crystal & symmetry & case & functional & remark & result & experiment \\
\hline
BaC6 & P63/mmc & - & r2SCAN+rVV10 & - & net spin moment 0.00 μB per atom & - \\
Hf1 O4 Pb1 & Cmmm & (100) surface plane & r2SCAN+rVV10 & - & surface formation energy 1.12 J/m² & - \\
Br2 Cl1 K3 & P$\bar{3}$m1 & - & DFT (r2SCAN) & - & net spin moment 0.00 μB per atom & - \\
α-CsCl & Pm-3m & - & DFT (r2SCAN) & - & crystal density 3.94 g/cm³; energy relative to competing phases -324 meV per atom; E$_{coh}$ per atom 3.24 eV/atom & density 3.99 g/cm³ (CsCl structure, 295 K), cohesive energy 3.36 eV per atom (enthalpy of atomization) \\
Cl4 Cs1 In1 Tl2 & I4mm & - & r2SCAN+rVV10 & - & mean atomic volume 29.9 Å3/atom & - \\
As1 Ba2 Pd2 & Immm & - & the learned potential PET-MAD & - & relative energy ΔE of the lowest-energy competitor found (crystal = 0, energies and relaxed geometries from the same ML force field) -11 meV per atom & - \\
lithium platinate & C2/m & - & DFT (r2SCAN) & - & crystal density 7.67 g/cm³; energy relative to competing phases -78 meV per atom; E$_{coh}$ per atom 4.39 eV/atom & - \\
half-Heusler HfNiPb & - & - & r2SCAN+rVV10 & - & crystal density 12.77 g/cm³; energy relative to competing phases -46 meV per atom; E$_{coh}$ per atom 5.31 eV/atom & - \\
V2MoO8 & Pmn21 & - & r2SCAN+rVV10 & - & net spin moment 0.00 μB per atom & - \\
B2 Ir3 La1 & P6/mmm & (10$\bar{1}$1) surface plane & PET-MAD (on structures that it relaxed, not DFT) & - & dissociative adsorption barrier of gas-phase N$_2$ (MLIP, on MLIP-relaxed structures) 0.13 eV & - \\
Au1 Ba1 Sn1 & Pnma & - & DFT (r2SCAN) & - & crystal density 8.69 g/cm³; energy relative to competing phases 59 meV per atom; E$_{coh}$ per atom 3.65 eV/atom; DOS at E$_F$ 0.73 per eV per atom & - \\
Li1 S2 Sm1 & R$\bar{3}$m & - & DFT (r2SCAN) & - & mean atomic volume 21.5 Å3/atom & - \\
lutetium oxyhydroxide & Pmn2$_1$ & - & DFT (r2SCAN) & - & net spin moment 0.00 μB per atom & - \\
F7 K3 Mg2 & I4/mmm & - & DFT (r2SCAN) & - & area fraction of the dominant facet family in the Wulff shape 59 %; elongation of the equilibrium morphology 1 & - \\
Au1 Mo6 S8 & R$\bar{3}$ & - & DFT (r2SCAN) & - & net spin moment 0.00 μB per atom & - \\
B1 I2 Sc2 & R$\bar{3}$m & - & optB86b-vdW & - & mean atomic volume 24.2 Å3/atom & - \\
Gd3 Pd1 & Pnma & - & DFT (r2SCAN) & - & net spin moment 6.00 μB per atom & - \\
Cl6 Pb2 Pd1 & C2/m & - & DFT (r2SCAN) & - & mean atomic volume 27.7 Å3/atom & - \\
solid solution of 26 mol% GaAs in GaP, Be-doped at a level of 10^17.18 cm⁻³, after growth at 900 °C with anion share 0 & - & - & our DFT code (r2SCAN) & in holes, at the solubility limit & base-10 logarithm of the doping limit per cm³ 19.54 & - \\
thallium magnesium chloride & Pnma & - & a hybrid's calculation of manganese's light (HSE06 ΔSCF on r2SCAN+U's structure, scaled to measurement) & - & emission energy E$_{em}$ of Mn²⁺ 1.78 eV & - \\
Cs2 Pd1 Pt2 Se4 & Fmmm & - & r2SCAN+rVV10 & - & crystal density 6.99 g/cm³; energy relative to competing phases -4 meV per atom; E$_{coh}$ per atom 4.06 eV/atom & - \\
Si: silicon with 1 In and 2 Si added, in charge state +2, structure 5bba5c & - & - & DFT (r2SCAN) & - & total energy change from the initial state -1.29 eV & - \\
O3 Sb1 Tl1 & R$\bar{3}$ & (0001) surface plane & r2SCAN+rVV10 & - & depth of the conduction band minimum below the vacuum level in semilocal DFT 2.66 eV; semilocal ionization energy 5.39 eV & - \\
scheelite-type HfSiO4 & I41/a & - & DFT (r2SCAN) & - & crystal density 7.74 g/cm³; energy relative to competing phases 71 meV per atom; E$_{coh}$ per atom 7.12 eV/atom & density 7.76 g/cm³ (scheelite type) \\
Be- and S-doped GaP (N_Be = 10^17.5 cm⁻³, N_S = 10^17.3 cm⁻³, T$_{growth}$ = 1000 °C, anion share = 0) & - & - & VASP (PBEsol) & in holes, at the solubility limit & base-10 logarithm of the doping limit per cm³ 20.15 & - \\
Hg3Se2Cl2 & I213 & - & DFT (r2SCAN) & - & energy relative to competing phases -56 meV per atom & - \\
Cl6 Sc1 Tb1 & R$\bar{3}$ & (01$\bar{1}$2) surface plane & r2SCAN+rVV10 & - & non-dissociative H$_2$O adsorption energy E$_{ads}$ with the chosen functional -1.42 eV & - \\
TiN: the TiN(001) surface with 1 C, 1 O and 2 H added, and 1 Ti removed, structure 7525f0 & - & - & our DFT code (PBEsol) & - & total energy change from the initial state -0.71 eV & - \\
ordered PaCBr$_{0.5}$Cl$_{0.5}$ & P4mm & - & DFT (r2SCAN) & - & computed smallest direct gap 1.36 eV & - \\
yttrium hydride oxide & Pnma & - & r2SCAN+D4 & - & net spin moment 0.00 μB per atom & - \\
3.3 um 4H-Al$_3$GaN$_4$ (dopant conc. 7E+15 cm-3) & - & - & DFT-PBEsol & - & excess energy over the binary phases 12.8 meV per atom & - \\
Cu1 Hg1 I1 O6 & C2/m & - & DD-r2SCANH with spin-orbit coupling & - & computed band-gap energy 2.72 eV & - \\